Simulation summary

* Sn2Mg2STe3 (space group No. 99): r²SCAN formation energy -0.63 eV/atom
* CuEuSBr (space group No. 129): SevenNet-l3i5 (machine-learned potential) volume 22.4 Å³/atom
* intermetallic IrCo2AgAl4 (space group No. 12), R-3m ordering: HISS calculated band gap 0.00 eV
* intermetallic CrPt3 (space group No. 139), ↑↑↓↓ spin order: PBEsol+SOC net magnetic moment 0.00 μB/atom; vs measured: CrPt3 (Cu3Au type, Pm-3m): saturation moment per atom 0.545 μB (0 K, ordered state)
* scandium bismuth oxide Sc2Bi4O9 (space group No. 12): r²SCAN mean distance from the Sc site to its 8 nearest neighbours 2.438 Å
* Mo4Fe (space group I4/m): MACE-MPA-0 (machine-learned potential) formation energy 0.12 eV/atom
* C6H22Br4N2Sn (space group P-1): PBEsol+D3(BJ) mean electron effective mass 0.96 m_e
* Cu4O3 (space group I41/amd), +1.5% uniaxial strain along [100], other dimensions held: HSE06 largest spin moment on one atom 0.726 μB; vs measured: unstrained Cu4O3 (I41/amd): ordered moment 0.46 μB (single crystal, for Cu, single-crystal neutron diffraction)